First-principles data

wurtzite aluminium nitride, +3.38% [112̄0]/[11̄00] shear strain by MEAM (force field) -> strain energy per atom 2.115 meV atom⁻¹, shear component of the stress tensor 1.754 GPa
MgNi5Sn (P4/mmm) by r2SCAN -> reflectance at 589 nm 66.48 %, refractive index at 589 nm 2.080, imaginary part of the refractive index at 589 nm 3.916, refractive index at 193 nm 0.932, imaginary part of the refractive index at 193 nm 1.893
monoclinic Ti₃Cr₂O₈ (C2/m) by r2SCAN -> crystallographic density Dx 4.616 g cm⁻³, mean nearest-neighbour distance 1.948 Å, a-axis length 9.231 Å, lattice parameter b 5.902 Å, unit-cell edge length c 4.960 Å, cell angle beta (conventional cell) 90.70 °
trigonal Sn₆AgNi (P3̄) by LDA (remark: doubtful: it includes the strain energy of another functional's geometry) -> energy relative to the ordered R3̄ structure 22.95 meV atom⁻¹
monoclinic In₄Se₅S₃ (Cm), 44% unlike-species pairs, Cm ordering by rVV10 -> volume per atom 26 Å³ per atom
cubic AuTiF₆ (Fm3̄m) by PET-MAD-S 1.6 (machine-learned potential) -> lowest ω_opt(Γ) (< 0 if imaginary) -89.42 cm^-1
tetragonal Ge₄SSe₂Te (P4mm) by LDA -> volume per atom 23 Å³ per atom
trigonal Zn₅PbSe₄Te₂ (P3m1), constrained to the PbCd₅Se₄Te₂ lattice by PBEsol (remark: doubtful: a control may not isolate what it is meant to, or may not be quite as described) -> calculated bandgap 0.0 eV
tetragonal Ag₄Cu₄Ru (I4/mmm) by HSE06 -> calculated bandgap 0.0 eV
tetragonal Pd₄TiSc₃ (I4/mmm) by TPSS (remark: doubtful: it includes the strain energy of another functional's geometry) -> formation energy -0.7 eV atom⁻¹
rhombohedral AgPd₂RhMg₄ (R3̄m), (112̄0) biaxial strain, ε∥ = +3%, ε⊥ = 0 by LDA -> calculated bandgap 0.0 eV
tetragonal BiPd₁₂Mn₂Sb (I4/mmm), spin-polarized, FM by r2SCAN -> net spin moment 0.6 Bohr magnetons per atom
monoclinic Al₂In₃PSb₄ (Cm) by r2SCAN+rVV10 (remark: doubtful: it includes the strain energy of another functional's geometry) -> formation energy -0.2 eV atom⁻¹
orthorhombic Zn₂Co₃B₂ (Cmmm), constrained to the Co₃Al₂B₂ lattice by r2SCAN -> net spin moment 0.5 Bohr magnetons per atom
tetragonal Co₂WNb₂Ti (I4mm) by r2SCAN -> volume per atom 15 Å³ per atom
monoclinic Mg₄CaSrO₆ (C2/m), under biaxial strain of +0.5% in the (001) plane by rigid-ion Morse (force field) -> volume per atom 12 Å³ per atom
monoclinic C₂H₈MgN₂O₄Te₂ (P2₁/c), pressurized to 8 GPa by r2SCAN+D3(BJ) -> calculated direct gap Eg,dir 2.416 eV
CaIrO3-type manganic oxide by HSE06 -> largest atomic spin magnetic moment 4.520 Bohr magnetons; vs experiment: Mn2O3 (Pbca): ordered moment = 3.3 μB (for Mn, 2 K, neutron powder diffraction)
rhombohedral GaCr₃Mn₂S₈ (R3̄m) by LDA (remark: not the ground state; doubtful: the run may have ended in a false, metastable or unconverged electronic or spin state) -> DOS within ~0.4 eV of EF 1.778 states/eV per atom, largest atomic spin magnetic moment 0.000 Bohr magnetons
tetragonal Mo₂NbO₆ (P4₂/mnm), under biaxial strain of -1.5% in the (100) plane by r2SCAN -> volume per atom 11 Å³ per atom
rhombohedral ZrPbN₂ (R3̄m) by r2SCAN -> harmonic mean of the directional hole effective masses 0.330 mₑ, G_Hill 97.68 GPa, E_VRH 243.1 GPa, elastic stiffness coefficient c11 313.0 GPa, elastic stiffness coefficient c12 84.81 GPa
orthorhombic Ni₂TiZr₂Si₃ (Cmc2₁) by r2SCAN -> formation energy -0.9 eV atom⁻¹
tetragonal HfTi₂BaO₆ (P4/mmm) by HSE06 -> calculated bandgap 0.0 eV
C2H8IN (C2/m), at 1.5 GPa by PET-OMAD-S+D3(BJ) (machine-learned potential) (remark: doubtful: it relaxed to a cell whose proportions differ from the given one's by over 8%; without LO-TO splitting) -> highest optical phonon frequency at Γ 3044 cm^-1